First-principles data

VMnKO$_{4}$ (Cmcm) was studied in r2SCAN+U, where its crystallographic density D$_{x}$ equals 3.12 g/cm³.
In experiments on La3S4 (I-43d), the volume is 23.52 Å³/atom (diffraction). Within GGA-PBEsol, Th3P4-type La$_{3}$S$_{4}$ is found to have a mean atomic volume of 22.8 Å3/atom.
LiPd2Si (Fm-3m) was studied in r²SCAN, where its mean atomic volume equals 12.9 Å3/atom.
PClF$_{4}$ (Cmcm) was studied in r2SCAN+D4, where its mean atomic volume equals 16.5 Å3/atom.